DFT results

| Formula | Symmetry | Case | experiment | Method | Remark | Result |
|---|---|---|---|---|---|---|
| tantalum arsenide | No. 109 | - | - | r2SCAN+rVV10 | - | computed band gap 0.00 eV |
| AgCs₄O₂RbTe | No. 123 | - | - | r2SCAN | - | highest Γ-point phonon frequency of the simulation cell 509.8 cm-1; excess enthalpy over a mechanical mixture of P4/mmm Cs₅AgO₂Te and P4/mmm Rb₅AgO₂Te 7.568 meV atom⁻¹ |
| Mo₃W | No. 65 | - | - | LDA | - | computed band gap 0.00 eV |
| CdS₂SeTeZn₃ | No. 38 | - | - | PBEsol | doubtful | mean electronic dielectric constant ε_∞ 7.368; directionally averaged long-wavelength refractive index 2.714 |
| Al₉Nb₂W | No. 69 | - | - | r2SCAN | - | density 5.493 g/cc; average nearest-neighbor distance ⟨d_NN⟩ 2.690 angstrom; unit-cell edge length a 5.402 angstrom; unit-cell edge length b 8.463 angstrom; length of lattice vector c 16.20 angstrom; average of the 12 shortest interatomic distances from the W site 2.796 angstrom |
| In₂IrMg₄Pt | No. 187 | - | - | rev-vdW-DF2 | - | E_form -0.42 eV/atom |
| Cu₂Ge₃S₂Se₃ | No. 160 | pressure: 0.5 GPa | - | PBEsol | without LO-TO splitting | highest optical phonon frequency at Γ 240 cm-1 |
| Ag₂S₃Te | No. 9 | - | a = 6.783, b = 11.567, c = 7.693 Å (single crystal, 300 K, single-crystal X-ray diffraction, on the paper's own axes) | PBEsol | - | unit-cell edge length a 6.801 angstrom; unit-cell edge length b 11.36 angstrom; length of lattice vector c 7.489 angstrom; density 5.565 g/cc; average nearest-neighbor distance ⟨d_NN⟩ 2.429 angstrom; interaxial angle β in the conventional cell 114.9 degrees |
| Ru₅Ta | No. 123 | - | - | r2SCAN | - | density of states N(E) averaged over approximately E_F ± 0.2 eV 0.950 states/eV per atom; ħω_p (directional average) 7.155 eV; bare in-plane plasma frequency ω_p,ab 7.986 eV; bare c-axis plasma frequency ω_p,c 5.104 eV; orientation-averaged ρλ product 5.844 10⁻¹⁶ Ω m²; (ρλ)_ab 4.580 10⁻¹⁶ Ω m² |
| Ge₃Si | No. 156 | - | - | r2SCAN | - | computed band gap 0.42 eV |
| As₂B₃InSb₂ | No. 38 | biaxially strained by -4.5% in the (001) plane | - | PBEsol | - | density of states N(E) averaged over approximately E_F ± 0.2 eV 0.205 states/eV per atom; strain-induced change in total energy 36.38 meV atom⁻¹; mean in-plane normal stress in the tension-positive convention -6.975 GPa |
| Ga₂O₇Si₂ | No. 12 | - | - | r2SCAN | - | density 4.471 g/cc; average nearest-neighbor distance ⟨d_NN⟩ 1.673 angstrom; unit-cell edge length a 6.279 angstrom; unit-cell edge length b 8.073 angstrom; length of lattice vector c 4.669 angstrom; interaxial angle β in the conventional cell 105.1 degrees |